Simulation summary

| Formula | Space group | System | experimental value | Method | Remark | Result |
|---|---|---|---|---|---|---|
| ordered Hf0.5Ti0.5Ni | P2_1/m, monoclinic | (010) slab, t_film = 9.9 Å | - | HISS | - | computed E_gap 0.0 eV |
| ordered Hf2.5Zr0.5Co | Cm, monoclinic | - | - | r²SCAN | - | density 11.91 g/cm³; ⟨dNN⟩ 2.557 Å; lattice constant a 10.77 Å; b-axis length 3.211 Å; unit-cell parameter c 8.885 Å; angle β between the conventional lattice vectors a and c 90.38 degrees |
| cobalt selenide Co5Se8 | I-4m2, tetragonal | neutral interstitial O atom, 26-atom supercell | - | HSE | - | N(E) within ~0.4 eV of EF 0.282 states/eV per atom |
| Mg-Fe-Rh compound Mg4FeRh5 | P4/mmm, tetragonal | (101) slab, t_film = 6.0 Å | - | r²SCAN | - | vacuum work function 3.7 eV |
| V4C2PS | P-6m2 | B substituting for C, 1 in 8 | - | PET-OMAD-S (machine-learned potential) | - | energy of substitution 0.3 eV |
| In2AlNP2 | Imm2, orthorhombic | - | - | HSE | - | formation energy -0.3 eV/atom |
| Hf-Ir-Zn compound HfIr2Zn | Fm-3m, cubic | (110) slab, t_film = 11.0 Å | - | vdW-DF3-opt2 | - | computed E_gap 0.0 eV |
| Ti5GeSb2 | I4/mcm, tetragonal | (101) slab, t_film = 6.9 Å | - | HSE | - | computed E_gap 0.0 eV |
| Cd3HgS3Se | Amm2, orthorhombic | neutral Hg antisite on the Se site, 32-site supercell, all Δμ = 0 relative to the elemental phases | - | GGA-PBEsol | - | formation energy E_f 3.3 eV |
| hafnium zirconium oxide HfZr2O | Pnna, orthorhombic | - | - | HSE | - | N(E) within ~0.4 eV of EF 0.366 states/eV per atom |
| Cd6SnO8 | Fm-3m | neutral O interstitial, 30-atom cell | - | r²SCAN | - | net spin magnetization integrated over the cell 0.000 μB; largest atomic spin magnetic moment 0.000 μB |
| Ca-Mg-Ag compound CaMgAg5 | I-4m2, tetragonal | - | - | r²SCAN | - | volume 20 Å3/atom |
| lanthanum rhodium germanide LaRhGe2 | Cmcm, orthorhombic | (001) slab, t_film = 8.7 Å | - | HSE | - | vacuum work function 4.0 eV |
| cesium potassium telluride CsKTe | P4/nmm, tetragonal | - | - | PET-OMat-S (machine-learned potential) | - | volume 49 Å3/atom |
| rubidium iridium oxide Rb4IrO4 | I4/m, tetragonal | (100) slab, t_film = 4.1 Å | - | r2SCAN+D3(BJ)-ATM | not the ground state | largest atomic spin magnetic moment 1.321 μB |
| ZrCuGeAs | P4/nmm, tetragonal | (100) slab, t_film = 7.4 Å | - | GGA-PBEsol | - | N(E) within ~0.2 eV of EF 0.562 states/eV per atom |
| hafnium zirconium tantalum silicide Hf2ZrTaSi2 | Fmm2, orthorhombic | - | - | MACE-MPA-0 (machine-learned potential) | - | volume 18 Å3/atom |
| spinel nickel orthogermanate | - | vanadium substituting for Ge, on 1 of 4 sublattice sites | - | GGA-PBEsol | - | net spin magnetization integrated over the cell 15 μB; largest atomic spin magnetic moment 1.522 μB |
| Mg-Al compound Mg5Al9 | R-3m, rhombohedral | neutral Al antisite on the Mg site (16-fold site), 56-atom supercell | - | mBEEF | - | N(E) within ~0.4 eV of EF 0.393 states/eV per atom |
| BeZnS2 | Pmc21 | (010) surface, 18.8 Å film | - | r²SCAN | - | conduction band minimum below the vacuum level 2.6 eV |
| cadmium mercury zinc telluride CdHgZn3Te5 | R3m, rhombohedral | (11-20) slab, t_film = 8.8 Å | - | HSE | - | VBM depth below vacuum 5.7 eV |
| Ti-Pt compound TiPt3 | I4/mmm, tetragonal | (100) slab, t_film = 7.8 Å | TiPt3 (Pm-3m): work function = 5.02 eV (single crystal, (111) face, ultraviolet photoelectron spectroscopy) | GGA-PBEsol | - | vacuum work function 4.9 eV |
| barium ruthenium iridium arsenide BaRuIrAs2 | - | (100) film, approx. thickness 8 Å, Co instead of the outermost Ru | - | DFT-LDA | - | N(E) within ~0.2 eV of EF 0.471 states/eV per atom; spin polarization P close to the Fermi level -31.89 %; largest atomic spin magnetic moment 0.586 μB |
| Ba-Pb compound BaPb3 | R-3m, rhombohedral | (0001) slab, t_film = 14.3 Å | - | r²SCAN | - | vacuum work function 3.2 eV |
| molybdenum palladium selenide MoPdSe4 | P2_1/c, monoclinic | - | - | revTPSS | doubtful: it includes the strain energy of another functional's geometry | formation energy -0.2 eV/atom |
| Cd3Hg2SeTe4 | Imm2, orthorhombic | - | - | Stillinger-Weber (force field) | - | volume 33 Å3/atom |
| Rh-Ni-Zn compound RhNiZn2 | Fm-3m, cubic | (110) slab, t_film = 4.1 Å | - | DFT-LDA | - | vacuum work function 5.0 eV |
| scandium cobalt hydride ScCoH3 | Cmcm, orthorhombic | (100) slab, t_film = 3.4 Å | - | r²SCAN | - | largest atomic spin magnetic moment 0.979 μB |
| Y3Ru2Au | P4/mmm | Cu substituting for Au, 1 in 4 | - | r²SCAN | - | lattice constant a 3.426 Å; unit-cell parameter c 10.51 Å; mean dopant–neighbour distance over the 14 closest atoms 3.236 Å; change in cell volume per atom -0.780 % |
| AlSiTe | C2/m | - | - | r2SCAN+rVV10 | - | volume 27 Å3/atom |
| Ta10Nb | C2/m | (001) surface, 14.2 Å film | - | r²SCAN | - | surface energy per unit area 2.8 J m⁻² |
| HfCo6Si6 | P6/mmm | (10-11) surface, 11.0 Å film | - | r²SCAN | - | ⟨dNN⟩ 2.322 Å; z_max − z_min of the slab's atomic positions 9.860 Å; shortest interatomic distance 2.238 Å |